Computed values

Calculations on Zr3RhPd2Al3 (P-62m) with SevenNet-0 (machine-learned potential) (remark: doubtful: it relaxed to a cell whose proportions differ from the given one's by over 8%) yield an incompressibility of 133 GPa.
With r²SCAN, we obtain for Ba2GeTe4 (P21/m, #11) an atomic volume of 38.9 Å³/atom.
With PET-OMat-S (machine-learned potential), we obtain for Ca2Zn2GeSn (P-6m2) an incompressibility of 45 GPa.
With vdW-DF3-opt2, we obtain for AlGa (R-3m, #166) (constrained to the MgGa lattice) a computed band gap of 0.00 eV.
Calculations on Hf2GaC (P63/mmc) with GGA-PBEsol yield a density of states within about 0.2 eV of the Fermi energy of 0.293 states/eV per atom, a VRH shear modulus G of 107.7 GPa, a Young's modulus E in the Hill approximation of 260.6 GPa, an elastic stiffness coefficient c11 of 309.6 GPa, an elastic stiffness coefficient c12 of 78.51 GPa and an elastic stiffness coefficient c13 of 77.36 GPa.
Calculations on Ni6InSb (P-6m2, #187) with r²SCAN yield a ρ of 9.754 g/cm^3, an average nearest-neighbour interatomic distance of 2.537 angstrom, an a of 5.245 angstrom, a c-axis length of 4.206 angstrom and an average Ni-site bond length (12 nearest neighbors) of 2.601 angstrom.
With HSE, we obtain for LaRu2Si2N (I4/mmm, #139) (under uniaxial strain of -3% in the [110] direction) (remark: without LO-TO splitting) a highest-frequency Γ mode without LO–TO splitting of 970 cm⁻¹.
Calculations on BSbO4 (F-43m, #216) with HISS+SOC yield a computed band gap of 5.44 eV.
With evGW0@PBEsol, we obtain for In2GaAl3P6 (P31m, #157) a computed direct band gap of 2.495 eV.
With SevenNet-0 (machine-learned potential), we obtain for Cd2Pt3Si (R-3m) a lowest zone-center optical phonon frequency (negative if imaginary) of -27.94 cm⁻¹.
Calculations on AuIn2 (Fm-3m, #225) (under uniaxial strain of -1.6% in the [111] direction) with r²SCAN yield a density of states within about 0.2 eV of the Fermi energy of 0.330 states/eV per atom, a Fermi velocity averaged over the Fermi surface of 12.08 10⁵ m/s, an E_strain of 0.532 meV atom⁻¹ and an axial stress under uniaxial loading (tensile positive) of -0.864 GPa.
With rSCAN, we obtain for AlB4N5 (I-4, #82) (+1.5% equibiaxial strain in (001)) an atomic volume of 6.8 Å³/atom.
With HSE, we obtain for perovskite Ti3AlC (under uniaxial strain of +2.25% in the [110] direction) a computed band gap of 0.00 eV.
Calculations on MgZn3Te4 (Amm2, #38) with WC yield an E_form of -0.41 eV per atom.
Calculations on LiLa2AuO2Se2 (P-4m2) (+2.4% biaxial strain in the (001) plane) with r²SCAN yield an atomic volume of 19.7 Å³/atom.
With MACE-MPA-0 (machine-learned potential), we obtain for Ta2Li (P21/m, #11) an incompressibility of 60 GPa.
With PET-OMat-S (machine-learned potential), we obtain for Ti4Al3 (I4/mmm) a VRH shear modulus G of 35.20 GPa, a Young's modulus E in the Hill approximation of 94.55 GPa, an elastic stiffness coefficient c11 of 171.5 GPa, an elastic stiffness coefficient c12 of 41.66 GPa, an elastic stiffness coefficient c13 of 89.79 GPa and an elastic stiffness coefficient c33 of 118.0 GPa.
Calculations on InGa2AlP4 (P-42m, #111) with DD-r2SCANH yield a computed band gap of 2.28 eV.
Calculations on CaIrZn (Imma, #74) with GGA-PBEsol yield an isotropic aggregate V_P of 4.326 km s⁻¹, a transverse sound velocity v_t of the polycrystalline aggregate of 2.222 km s⁻¹ and a Debye temperature from elastic constants of 285.5 K.
Calculations on CdInAsS (R3m) with r²SCAN yield a Debye temperature from elastic constants of 237.9 K.
With r2SCAN+SOC, we obtain for MoSiGe (P3212, #153) an atomic volume of 14.1 Å³/atom.
With LDA, we obtain for SrAgO2 (P4/mmm, #123) an E_form of -1.79 eV per atom.
Measurements on MoSe2 (bilayer, P63/mmc) find a highest zone-centre phonon of 354 cm⁻¹ (few layers, 2 layers, 4 K, near-resonant Raman). Calculations on 3R-MoSe2 (R3m, #160) (-3% uniaxial deformation along [11-20], cell otherwise fixed) with GFN1-xTB (tight binding) (remark: doubtful: it relaxed to a cell whose proportions differ from the given one's by over 8%; without LO-TO splitting) yield a highest-frequency Γ mode without LO–TO splitting of 295 cm⁻¹.
Calculations on LiHgBr3 (C2/m, #12) ((001) biaxial strain, ε_∥ = +1%, ε_⊥ = 0) with sX-LDA yield a computed direct band gap of 2.731 eV.
With HISS, we obtain for BaIr2Sb2 (I4/mmm, #139) a density of states within about 0.2 eV of the Fermi energy of 0.406 states/eV per atom.
With r²SCAN, we obtain for PbSbO2Cl (Cmcm, #63) an E_form of -1.45 eV per atom.
Calculations on SnBi4S7 (P-3m1) (-2.4% uniaxial strain along [11-20]) with rVV10 (remark: without LO-TO splitting) yield a highest-frequency Γ mode without LO–TO splitting of 254 cm⁻¹.
With GFN1-xTB (tight binding), we obtain for Ga4AlP4Sb (Imm2, #44) (-3% equibiaxial strain in (001)) an atomic volume of 22.4 Å³/atom.
With HSE12s+SOC, we obtain for LiSn2I5 (C2) (-1% uniaxial strain along [100]) a computed direct band gap of 1.725 eV.
With GGA-PBEsol, we obtain for WAlC2 (P3m1, #156) a density of states within about 0.2 eV of the Fermi energy of 0.428 states/eV per atom, a Fermi velocity averaged over the Fermi surface of 3.281 10⁵ m/s, a VRH shear modulus G of 58.04 GPa, a Young's modulus E in the Hill approximation of 158.1 GPa, an elastic stiffness coefficient c11 of 274.4 GPa and an elastic stiffness coefficient c12 of 153.1 GPa.
Calculations on Li2CdGeS2Se2 (C2) with PET-OMAD-S (machine-learned potential) yield an incompressibility of 39 GPa.
With LDA, we obtain for Y2ScRh3Ni3In3 (Imm2, #44) a density of states within about 0.4 eV of the Fermi energy of 0.665 states/eV per atom.